revTPSS predicts that Ba$_{2}$CrReO$_{6}$ (space group #225) (remark: doubtful) has a calculated E$_{g}$ of 0.00 eV. DFT (LDA) gives ordered Ge$_{1.5}$Si$_{1.5}$N$_{4}$ (space group #5) (+3% shear, axes [010] and [001]) an elastic strain energy of 5.210 meV/atom and a shear stress τ of 5.441 GPa. DFT-PBEsol predicts that triiron carbide (space group #62) (ε$_{biax}$ = -2.4% in the (001) plane) has a cell length a of 4.832 Å, a cell length b of 6.508 Å, a unit-cell parameter c of 4.496 Å, a volumetric mass density of 8.436 g/cc, a mean NN distance of 1.944 Å and a minimum first-shell distance around Fe of 1.932 Å. When Fe3C (Pnma) is measured, a = 5.092, b = 6.751, c = 4.514 Å (polycrystal, X-ray diffraction, on the paper's own axes). When unstrained Fe3C (cementite, Pnma) is measured, the density is 7.66 g/cm³. DFT-PBE gives Cs$_{2}$MoNaF$_{6}$ (space group #225) (ε$_{biax}$ = +1.2% in the (111) plane) a cell length a of 9.047 Å, a volumetric mass density of 4.475 g/cc, a mean NN distance of 2.340 Å, a minimum first-shell distance around Mo of 2.086 Å, a maximum distance from Mo to its first-shell neighbors of 2.086 Å and a lattice strain perpendicular to the (111) planes of -0.823 %.